{"formula": "orthorhombic KLaZr2O6", "sg": "Amm2", "xc": "PBE0", "theoretical band gap [eV]": 5.56}
{"formula": "triclinic SiO2 (silicon(IV) oxide)", "sg": "P1", "case": "+1% biaxial strain in (001), no Poisson relaxation", "xc": "LDA", "theoretical band gap [eV]": 6.56, "lab value": "unstrained SiO2 (phase not stated): band gap = 9.0 eV (indirect)"}
{"formula": "cubic ordered SrZr0.5Ti0.5O3", "sg": "Fm-3m", "case": "constrained to the Ba2ZrTiO6 lattice", "xc": "HSEsol", "theoretical band gap [eV]": 3.66}
{"formula": "ZB indium monophosphide", "xc": "PBEsol", "theoretical band gap [eV]": 0.57, "lab value": "band gap = 1.34 eV (298 K)"}
{"formula": "KGaO2", "sg": "Fd-3m", "case": "at 5 GPa", "xc": "WC", "theoretical band gap [eV]": 2.32}
{"formula": "monoclinic CoPt3GeSi3", "sg": "Pm", "case": "(010) in-plane biaxial strain of -1%", "xc": "r2SCAN+rVV10", "theoretical band gap [eV]": 0.00}
{"formula": "tetragonal Ti2MnIr", "sg": "P4/mmm", "case": "constrained to the Ti2MnCo lattice", "xc": "PBE", "theoretical band gap [eV]": 0.00}
{"formula": "hexagonal mercury monoxide", "xc": "PBE+D3(BJ)", "remark": "doubtful", "theoretical band gap [eV]": 1.40, "lab value": "HgO (Pnma): band gap = 2.2 eV (at an unstated temperature)"}
{"formula": "bridgmanite (magnesium metasilicate)", "sg": "Pnma", "xc": "HSE06", "theoretical band gap [eV]": 7.80, "lab value": "MgSiO3 (enstatite, Pbca): band gap = 8.8 eV (300 K, normal-incidence specular reflectance)"}
{"formula": "tetragonal strontium magnesium tungstate", "case": "(001) in-plane biaxial strain of +2%", "xc": "HSE06@PBE", "theoretical band gap [eV]": 4.73, "lab value": "unstrained Sr2MgWO6 (I4/m): band gap = 3.6 eV (powder, diffuse reflectance)"}
{"formula": "Bi2SeTe2", "case": "2D sheet", "xc": "HSEsol", "theoretical band gap [eV]": 1.50}
{"formula": "tetragonal K2HgO2", "sg": "I4/mmm", "xc": "PBEsol", "theoretical band gap [eV]": 2.16}
{"formula": "PbSe (lead monoselenide)", "case": "2D sheet, biaxially strained in plane by +2%", "xc": "HSE06", "theoretical band gap [eV]": 1.82}
{"formula": "Cd2AsCl", "sg": "P3m1", "case": "-1.2% biaxial strain in the (0001) plane", "xc": "PBE0", "theoretical band gap [eV]": 0.00}
{"formula": "fluorite magnesium difluoride", "xc": "PBE", "theoretical band gap [eV]": 6.14, "lab value": "MgF2 (P42/mnm): optical gap = 11.8 eV (single crystal)"}
{"formula": "IrCoSi4", "sg": "R-3m", "xc": "WC", "theoretical band gap [eV]": 0.00}
{"formula": "cubic strontium titanium trioxide", "sg": "Pm-3m", "case": "(110) in-plane biaxial strain of +2.4%", "xc": "PBE0", "theoretical band gap [eV]": 3.88, "lab value": "unstrained SrTiO3 (perovskite, Pm-3m): band gap = 3.25 eV (ellipsometry)"}
{"formula": "rhombohedral BaI2 (barium diiodide)", "sg": "R-3m", "xc": "PBE0", "theoretical band gap [eV]": 5.06}
{"formula": "BN", "sg": "P-6m2", "xc": "PBE0", "theoretical band gap [eV]": 6.44, "lab value": "optical gap = 6.04 eV (deep-UV cryogenic micro-photoluminescence of the exciton)"}
{"formula": "thortveitite-type magnesium diarsenate", "case": "uniaxial strain ε = -0.8% along [100]", "xc": "HSE06@PBE", "theoretical band gap [eV]": 5.16}
{"formula": "trigonal PtNiAl3", "sg": "P3m1", "xc": "AM05", "theoretical band gap [eV]": 0.00}
{"formula": "cubic ScPb2BiO6", "sg": "Fm-3m", "xc": "HSEsol", "theoretical band gap [eV]": 3.26}
{"formula": "hexagonal K5AgSe3", "sg": "P-62m", "case": "(0001) in-plane biaxial strain of -1.5%", "xc": "PBEsol", "theoretical band gap [eV]": 1.06}
{"formula": "orthorhombic CdZn2S3", "sg": "Imm2", "case": "(100) in-plane biaxial strain of -0.5%", "xc": "PBEsol", "theoretical band gap [eV]": 1.50}
{"formula": "NiTe (nickel monotelluride)", "case": "2D sheet", "xc": "PW91+SOC", "theoretical band gap [eV]": 0.00}
{"formula": "orthorhombic ordered Ca0.5Sr0.5ZrO3", "sg": "Cmmm", "xc": "r2SCAN", "theoretical band gap [eV]": 3.82}
{"formula": "Cs4Au6S5", "sg": "P31m", "case": "+1.5% biaxial strain in the (0001) plane", "xc": "PBEsol+D3(BJ)", "remark": "doubtful: it relaxed to a cell whose proportions differ from the given one's by over 8%", "theoretical band gap [eV]": 2.14}
{"formula": "rhombohedral B6O (hexaboron monoxide)", "sg": "R-3m", "case": "uniaxial strain ε = -1.6% along [1-100]", "xc": "HSE06@PBE", "theoretical band gap [eV]": 2.85}
{"formula": "hexagonal ordered W0.5Mo0.5Se2", "sg": "P-6m2", "case": "(0001) in-plane biaxial strain of +2.4%", "xc": "HSE06", "theoretical band gap [eV]": 1.08, "lab value": "W0.5Mo0.5Se2 (monolayer, P63/mmc): optical gap = 1.57 eV (monolayer, 300 K, photoluminescence)"}
{"formula": "ZB indium monoarsenide", "case": "(001) in-plane biaxial strain of -1%", "xc": "HSE06", "theoretical band gap [eV]": 0.46, "lab value": "unstrained InAs (zinc blende, F-43m): band gap = 0.36 eV"}
{"formula": "rhombohedral ordered In0.5Ga0.5AlO3", "sg": "R3", "case": "uniaxial strain ε = +4.5% along [1-100]", "xc": "HSE06@PBE", "theoretical band gap [eV]": 4.36}
{"formula": "CuAu-ordered GaAs0.5Sb0.5", "sg": "P-4m2", "case": "uniaxial strain ε = +1.5% along [001]", "xc": "r2SCAN+rVV10", "theoretical band gap [eV]": 0.00, "lab value": "unstrained GaAs0.5Sb0.5 (alloy, F-43m): band gap = 0.81 eV"}